Computed values

We ran HSEsol on the (101) facet of SrBaH4 in P4/mmm (14.1 Å film) and found that its calculated direct band gap is 2.174 eV.

When Al2GaP2As in Imm2 is calculated with HSE06@PBE, the calculated direct band gap is 2.241 eV.

When a sheet of 1T-SnSe2 in P-3m1 (1 layer) is calculated with HSE06@PBE, the calculated direct band gap is 1.766 eV. As measured, bulk SnSe2 (CdI2 type (C6), P-3m1) has a smallest direct gap of 1.62 eV (direct transition, optical absorption).

When the (11-20) surface of Be3ZnS2Se2 in R3m (5.4 Å film) is calculated with DFT (PBEsol), the calculated direct band gap is 1.806 eV.

We ran DFT (PBE) on w-BN in P63mc and found that its calculated direct band gap is 8.320 eV. Experiment gives BN (hexagonal (layered), P63/mmc) a smallest direct gap of 6.42 eV (film, 300 K, photocurrent excitation spectroscopy).

When the (010) facet of SiGe2N4 in P21/m (4.5 Å film) is calculated with DFT (PBEsol), the calculated direct band gap is 0.634 eV.

When the (100) facet of tetragonal strontium titanate in I4/mcm (5.5 Å film) is calculated with rev-vdW-DF2, the calculated direct band gap is 3.143 eV. Experiment gives bulk SrTiO3 (perovskite, I4/mcm) a band gap of 3.26 eV (single crystal, 3 K, optical absorption).

When the (110) facet of Pb6S3SeTe2 in P2/m (7.6 Å film) is calculated with DFT (PBE), the calculated direct band gap is 0.841 eV.

We ran HSEsol on the (001) facet of rutile tin dioxide in P42/mnm (4.9 Å film) and found that its calculated direct band gap is 2.093 eV. As measured, bulk SnO2 (tetragonal, P42/mnm) has a band gap of 3.6 eV.

When the (010) facet of Zn5S4Se in Cm (7.7 Å film) is calculated with DFT (PBE), the calculated direct band gap is 2.451 eV.

When the (100) facet of Na5Cl3I2 in C2/m (12.3 Å film) is calculated with HSE06@PBE, the calculated direct band gap is 4.623 eV.

When Ga3Se2S in Cm is calculated with DFT (PBE), the calculated direct band gap is 1.001 eV.

We ran HSE06@PBE on the (010) surface of GeSiO4 in P21/c (6.6 Å film) and found that its calculated direct band gap is 4.647 eV.

We ran HSE06@PBE on the (10-10) facet of HfSiO4 (hafnium silicate) in P63mc (5.1 Å film) and found that its calculated direct band gap is 6.340 eV.

When FeSi-type OsSi in P213 is calculated with DFT (r2SCAN), the calculated direct band gap is 0.676 eV. In the lab, it shows a band gap of 0.34 eV (direct).

When the (11-20) surface of Sc2O3 in R-3 (8.1 Å film) is calculated with DFT (PBEsol), the calculated direct band gap is 3.658 eV. Experiment gives bulk Sc2O3 (Ia-3) a band gap of 6.0 eV (approximate).

When the (010) facet of In3GaP4 in Cm (6.1 Å film) is calculated with HSE06@PBE, the calculated direct band gap is 1.908 eV. In the lab, In0.75Ga0.25P (P63mc) shows a band gap of 1.6 eV (nanostructure, 10 K, photoluminescence assigned to band-to-band emission).

When the (001) facet of rock-salt lead selenide in Fm-3m (18.3 Å film) is calculated with RPBE, the calculated direct band gap is 0.823 eV. Experimentally, bulk PbSe (rocksalt, Fm-3m) has a smallest direct gap of 0.29 eV (300 K, direct).

We ran DFT (r2SCAN) on the (110) facet of chalcopyrite copper indium sulfide (3.9 Å film) and found that its calculated direct band gap is 1.762 eV. When bulk CuInS2 (chalcopyrite, I-42d) is measured, the band gap is 1.43 eV.

When the (11-20) facet of InGaAlN3 in P3m1 (6.6 Å film) is calculated with DFT (LDA), the calculated direct band gap is 1.076 eV.

When the (11-20) facet of In5P3Sb2 in R3m (8.7 Å film) is calculated with DFT (r2SCAN), the calculated direct band gap is 1.299 eV.

When the (001) facet of rock-salt magnesium sulfide in Fm-3m (15.7 Å film) is calculated with HSE06@PBE, the calculated direct band gap is 4.122 eV.

We ran HSE06@PBE on the (010) surface of Ga2Al3P4As in Cm (3.9 Å film) and found that its calculated direct band gap is 2.933 eV.

When the (110) facet of AlN (aluminum nitride) in F-43m (6.2 Å film) is calculated with HSE06@PBE, the calculated direct band gap is 3.916 eV. As measured, AlN (F-43m) has a smallest direct gap of 5.93 eV (film, spectroscopic ellipsometry).